Calculated properties

| crystal | space group | method | remark | calculated electronic band gap [eV] | lab value |
|---|---|---|---|---|---|
| BaInTeI | R3m | hybrid DFT (HSE06) | - | 2.31 | - |
| Ba7PbBe4Ti7O26 | Cm | DFT (LDA) | - | 1.96 | - |
| PO2 | R3m | DFT (r2SCAN) | - | 5.58 | - |
| WTeSe | P-3m1 | hybrid DFT (HSE06) | - | 0.84 | - |
| Li4AgAuSb2 | P-4m2 | DFT (r2SCAN) | - | 0.00 | - |
| GaRuO4 | P21/c | hybrid DFT (HSE06) | - | 1.71 | - |
| GeTe | P213 | hybrid DFT (HSE06) | - | 1.09 | GeTe (distorted rock salt, R3m): band gap 0.6 eV |
| AgCdInS3 | Cm | hybrid DFT (HSE06) | - | 1.26 | - |
| GeSiS4 | I-4 | hybrid DFT (HSE06) | - | 3.48 | - |
| TaO(AsO4) | C2 | DFT (r2SCAN) | - | 3.97 | - |
| Rb4LiSn8TeBr3Cl16 | P1 | HSEsol | - | 3.00 | - |
| Mg6Cr2S9 | P-31m | hybrid DFT (HSE06) | - | 2.39 | - |
| PbGd2S4 | I-42d | hybrid DFT (HSE06) | - | 2.75 | - |
| pyrochlore Sn2Ta2O7 | - | HSEsol | - | 2.29 | - |
| PbBi2Se4 | R-3m | HSE06+D3 | without spin-orbit coupling | 0.70 | band gap 0.32 eV |
| Sr3SnI2 | C2/m | hybrid DFT (HSE06) | - | 0.73 | - |
| CsDySb2Te5 | Pnma | hybrid DFT (HSE06) | 4f levels left out | 1.33 | - |
| Pd5P8S2 | P2_1/c | r²SCAN+rVV10 | - | 0.68 | - |
| ReB2-type RuB2 | - | HSE06+D3 | - | 0.00 | RuB2 (Pmmn): band gap 0 eV (a metal, no gap) |
| Ca2Ta2O7 | Imma | hybrid DFT (HSE06) | - | 4.90 | - |
| LiCdTiNbO6 | Pc | hybrid DFT (HSE06) | - | 4.37 | - |
| LiAsSeS | Cc | hybrid DFT (HSE06) | - | 1.51 | - |
| NaSc5Ni4Bi4Te2 | P3m1 | hybrid DFT (HSE06) | - | 0.21 | - |
| Mg2TiAlB8 | P6/mmm | DFT (r2SCAN) | - | 0.00 | - |
| Cs2Rb8Cr11Te16 | Cm | hybrid DFT (HSE06) | - | 1.56 | - |
| orthorhombic GeS | - | hybrid DFT (HSE06) | - | 1.44 | band gap 1.65 eV (orthorhombic, direct) |
| Sr3Ca3Pb2O8 | R3m | DFT (r2SCAN) | - | 1.91 | - |
| Sb2OSeS | C2/m | HSE06+D3 | - | 1.56 | - |
| GdLuO3 | C2 | hybrid DFT (HSE06) | - | 5.29 | - |
| ZrNbCuSi2As2 | P4/nmm | DFT (r2SCAN) | - | 0.00 | - |
| Cs2NaSn3Sb3 | P3m1 | hybrid DFT (HSE06) | - | 0.63 | - |
| CaAs2O6 | C2/c | DD-r²SCANH with spin-orbit coupling | - | 7.43 | - |